InN (P-6m2, hexagonal) by r2SCAN meta-GGA → formation energy from the elements 0.48 eV per atom [experiment: InN (P63mc): formation enthalpy -17 kJ/mol]
Cu2InAlO4 (P-3m1), at 1.5 GPa by GGA-PBE → lattice parameter a 3.095 Å, lattice constant c 11.65 Å, ρ 5.718 g/cm^3, average nearest-neighbor distance 1.915 Å, shortest bond length from O to its first coordination sphere 1.858 Å, maximum distance from O to its first-shell neighbors 2.004 Å
K2SbNbO6 (Fm-3m) by GGA-PBE → shear modulus (VRH average) 109.0 GPa, Young's modulus E in the Hill approximation 263.0 GPa, c11 335.9 GPa, c12 55.82 GPa, c44 92.16 GPa
RuFe2Co (P4/mmm) by GGA-PBEsol (remark: without LO-TO splitting) → maximum zone-center phonon frequency (no LO-TO splitting) 259 cm^-1
fluorite-type LuH2 (Fm-3m), +0.75% biaxial strain in the (110) plane by GGA-PBEsol → average volume per atom 10.3 Å³ per atom [experiment: unstrained LuH2 (Fm-3m): volume 10.62 Å³/atom (diffraction)]
double perovskite InAgCs2Br6 (Fm-3m, cubic) by GGA-PBE → lattice parameter a 11.21 Å, ρ 4.562 g/cm^3, average nearest-neighbor distance 2.996 Å [experiment: a = 11 Å (cubic double perovskite, powder, XRD)]
Ru2PbBaO6 (Imm2, orthorhombic) by LAK → mean density of states in a window of roughly ±0.2 eV centred on EF 0.287 states/eV per atom, spin polarization around the Fermi energy -83.74 %, highest spin moment of any atom 1.420 μ_B
SnSi2O6 (C222, orthorhombic), biaxially strained by -0.8% in the (001) plane by HSE06@PBE → computed energy gap 5.13 eV
WSnS2Se2 (P3m1, trigonal) by r2SCAN meta-GGA (remark: doubtful: it includes the strain energy of another functional's geometry) → formation energy from the elements -0.34 eV per atom
SnGeSSe (Pmc21) by rVV10 → lattice parameter a 3.964 Å, unit cell dimension b 4.619 Å, lattice constant c 11.17 Å, ρ 4.912 g/cm^3, average nearest-neighbor distance 2.602 Å
3C-GeC, biaxially strained by +1% in the (001) plane by HSE06@PBE → computed minimum direct band gap 4.344 eV
NiAs-type CrSb by SevenNet-l3i5 (machine-learned potential) → average volume per atom 20.5 Å³ per atom [experiment: volume 19.88 Å³/atom (diffraction)]
BaInO2I (Cmcm) by PBE+D4 → average electron effective mass 0.36 m_e
Ni2CdO4 (Fd-3m, cubic), non-spin-polarized by WC (remark: doubtful) → mean density of states in a window of roughly ±0.4 eV centred on EF 0.788 states/eV per atom
ZrSi3C2Ge2 (P3m1, trigonal) by TPSS → mean density of states in a window of roughly ±0.2 eV centred on EF 0.294 states/eV per atom
WC-type MoP by GGA-PBE → bulk elastic modulus 220 GPa [experiment: bulk modulus 213 GPa (WC-type hexagonal, powder, 300 K, high-pressure synchrotron XRD)]
Ni3Au3Fe2 (Pmmm, orthorhombic) by PET-OMat-S (machine-learned potential) → lowest zone-centre optic mode frequency (negative when imaginary) 64.00 cm^-1
MnNi (Amm2), +3% uniaxial strain along [010] by optB88-vdW → magnetization M 0.00 μB/atom
beta′-MoO3 (P21/c) by DFT-LDA → formation energy from the elements -2.12 eV per atom [experiment: MoO3 (Pnma): formation enthalpy -180 kcal/mol]
AlInSb2 (I-42d, tetragonal), biaxially strained by +3% in the (001) plane by PET-MAD-S 1.6+D3(BJ) (machine-learned potential) (remark: without LO-TO splitting) → maximum zone-center phonon frequency (no LO-TO splitting) 300 cm^-1
Zr2Hf5C7 (I4/mmm, tetragonal) by GGA-PBEsol → lattice parameter a 3.270 Å, lattice constant c 32.35 Å, ρ 11.12 g/cm^3, average nearest-neighbor distance 2.303 Å, shortest bond length from C to its first coordination sphere 2.293 Å, maximum distance from C to its first-shell neighbors 2.326 Å
Hf2ScNaO6 (Pmm2, orthorhombic), at a pressure of 4.5 GPa by vdW-DF2 → average volume per atom 13.9 Å³ per atom
VNbMoSi6 (P2, monoclinic) by rev-vdW-DF2 → formation energy from the elements -0.42 eV per atom
Pt2BaS3 (P4_12_12, tetragonal) by GGA-PBE → average volume per atom 24.4 Å³ per atom [experiment: volume 23.55 Å³/atom (diffraction)]